When the (100) surface of Hf2CrSi2 [P4/mbm] (6.4 Å film) is calculated with HSE06, the magnetic moment is 0.66 μB per atom.

We ran HSE12 on a (010)-oriented surface of Mn2TiS4 [Cm] (8.0 Å slab) and found that its magnetic moment is 1.14 μB per atom.

When a freestanding sheet of vanadium(III) chloride [R-3] (N = 2 layers) is calculated with rev-vdW-DF2, the magnetic moment is 0.50 μB per atom.

When a (010)-oriented surface of Ag2MnCr2S6 [C2/m] (5.1 Å slab) is calculated with PBEsol, the magnetic moment is 0.48 μB per atom.

We ran WC on a thin film exposing the (010) face of FePd5 (thickness ≈ 11 Å, Pt substituted for the outermost Pd) and found that its magnetic moment is 0.79 μB per atom.

We ran r2SCAN+D3(BJ)-ATM on a (001)-oriented surface of Al2VO5 [Cmcm] (9.6 Å slab) and found that its magnetic moment is 0.12 μB per atom.

When a (101)-oriented surface of MgZr3Co2 [P4/mmm] (5.9 Å slab) is calculated with HSE06, the magnetic moment is 0.30 μB per atom.

When MgMnNi2N [P4/mmm] is calculated with r2SCAN, the magnetic moment is 0.71 μB per atom.

We ran PBEsol on a (11-20)-oriented surface of RbHoS2 [R-3m] (6.0 Å slab) (remark: not the ground state) and found that its magnetic moment is 1.00 μB per atom.

When Mn3SnC [Cmcm] is calculated with r2SCAN, the magnetic moment is 1.77 μB per atom. Measurements on Mn3SnC (cubic antiperovskite, Pm-3m) find a saturation moment per atom of 0.234 μB (powder, 5 K, SQUID magnetization).

We ran HSEsol on a (001)-oriented surface of Cs4RuO4 [I4/m] (5.9 Å slab) (remark: not the ground state) and found that its magnetic moment is 0.22 μB per atom.

When the (010) surface of Li3SbNi2O6 [C2/m] (8.9 Å film) is calculated with HSE06, the magnetic moment is 0.33 μB per atom.

We ran PBEsol on a (100)-oriented surface of HfCo4As2 [P4_2/mnm] (3.5 Å slab) and found that its magnetic moment is 0.84 μB per atom.

When a (100)-oriented surface of Co3PdNi3 [I4mm] (3.8 Å slab) is calculated with PBEsol, the magnetic moment is 1.19 μB per atom.

We ran r2SCAN+rVV10 on a freestanding sheet of NbV3Te8 [R-3m] (N = 2 layers) and found that its magnetic moment is 0.39 μB per atom.

When Mg2NdSi2 [P4/mmm] is calculated with SOGGA, the magnetic moment is 0.68 μB per atom.